Sn₃Bi₂Se₃Te₃ (C2/m), +3% biaxial (010) strain at constant perpendicular cell length; HSE06; D(E) averaged from about 0.4 eV below to about 0.4 eV above E_F 0.217 states/eV per atom
SnHg₃Se₄ (I-42m), ε_[100] = -1%, uniaxial; r²SCAN+rVV10; calculated direct band gap 1.181 eV
In₃Cu₂Co₂Sb₃ (P3m1); LDA; D(E) averaged from about 0.2 eV below to about 0.2 eV above E_F 0.509 states/eV per atom
Ta₃NbN₄ (Imm2), ε_biax = -0.5% in the (010) plane; PBEsol; calculated energy gap 0.00 eV
Fe6GaCd (P4/mmm), on the lattice of Fe6GaIn; r²SCAN; average nearest-neighbor distance 2.587 Å; average of the 12 shortest interatomic distances from the Cd site 2.681 Å
CoSn₈ (P-62m); PBEsol; ΔH_f -0.04 eV per atom
MgPb₃Se₂Te₂ (Cmm2); r²SCAN0; calculated energy gap 1.74 eV
Cs₂NaRhF₆ (Fm-3m); WC; atomic volume 16.1 Å³ per atom
titanium monoselenide (TiSe) (Pnma); PET-OMat-S (machine-learned potential); atomic volume 17.6 Å³ per atom; vs experiment: volume = 17.56 Å³/atom (diffraction)
CsH (Pm-3m), +3% biaxial strain in the (111) plane; r²SCAN; CBM effective mass 0.42 mₑ
Cd4SiGe3N8 (P-4); PET-OMAD-S (machine-learned potential); atomic volume 12.7 Å³ per atom
Sr₄TaNbN₂O₆ (Amm2); r²SCAN; atomic volume 14.8 Å³ per atom
Mn3FeNi4 (P4/mmm); PBEsol (remark: doubtful: a reported test of magnetic order or of stability may not show what is said of it); magnetic moment per atom 2.02 Bohr magnetons per atom
MoPd₅Si₄ (P4/mmm); PBEsol+SOC; D(E) averaged from about 0.2 eV below to about 0.2 eV above E_F 0.488 states/eV per atom
orthorhombic BeSiN2 (Pna21), -1.5% biaxial strain in the (001) plane; HSE06; calculated direct band gap 6.582 eV; m_h* (harmonic average over directions) 0.911 mₑ; strain-induced change in total energy 7.603 meV atom⁻¹; mean in-plane normal stress in the tension-positive convention -9.872 GPa
perovskite magnesium metagermanate (Pnma); SG4; threshold energy for strong absorption (10 per micrometer) 4.102 eV; reflectance (589 nm) 12.30 %; n(589 nm) 2.080; 589 nm extinction coefficient 0.000; n(193 nm) 2.131; 193 nm extinction coefficient 0.631; vs experiment: MgGeO3 (phase not stated): refractive index = 1.759 (at 589 nm, greatest principal value)
V₄TaC₅ (I4/m); PET-OMat-S (machine-learned potential); ΔH_f -0.48 eV per atom
Sn₃S₂Te (Immm); PBEsol; ΔH_f -0.36 eV per atom
Si4CSn2Ge (P1); optB88-vdW (remark: doubtful: it includes the strain energy of another functional's geometry); relative energy vs. the Cm ordering with 100% heteroatomic pairs -100.3 meV atom⁻¹
Cu₂Au₃Sn (Cmmm); PBEsol; atomic volume 16.1 Å³ per atom
Sn₃Ti₂SSe₉ (P3m1); rev-vdW-DF2; ΔH_f -0.65 eV per atom
Ga₂InNAs₂ (P3m1); r²SCAN; atomic volume 20.5 Å³ per atom
LaRuSi2 (Cmcm); PBEsol; atomic volume 18.7 Å³ per atom
Cu₃Ag (Pm-3m), lattice fixed to that of Pt₃Ag; r²SCAN+SOC; calculated energy gap 0.00 eV
RbAgSiCl₆ (P312); PBEsol+D3(BJ); CBM effective mass 0.79 mₑ
ScCoAlGa (Cmc2₁); PET-OMat-S (machine-learned potential); shear modulus (VRH average) 43.86 GPa; VRH Young's modulus 115.5 GPa; isotropic Poisson ratio (VRH) 0.316; aggregate compressional wave velocity V_P 5.556 km s⁻¹; aggregate shear-wave velocity V_S 2.880 km s⁻¹; θ_D^el 382.9 K
B₂F₃I₃ (P-6), at a pressure of 1 GPa; HSE06+D3; calculated direct band gap 3.469 eV
NaPbCoH₆ (F-43m); BEEF-vdW; calculated energy gap 1.50 eV
Au₂CdSiSe₂Te₂ (Fmm2); MACE-MPA-0 (machine-learned potential) (remark: without LO-TO splitting); maximum zone-center phonon frequency (no LO-TO splitting) 305 1/cm
Ca₂Al₃GaTe₈ (C2); PBEsol (remark: doubtful: it relaxed to a cell whose proportions differ from the given one's by over 8%); ΔH_f -0.67 eV per atom
Zr₆AlSnC₂ (Fm-3m), lattice fixed to that of Ti₆AlSnC₂; HSE06; D(E) averaged from about 0.2 eV below to about 0.2 eV above E_F 0.283 states/eV per atom
CrPt₂In (P4/mmm), ε_biax = +2.4% in the (001) plane; HSE06; calculated energy gap 0.00 eV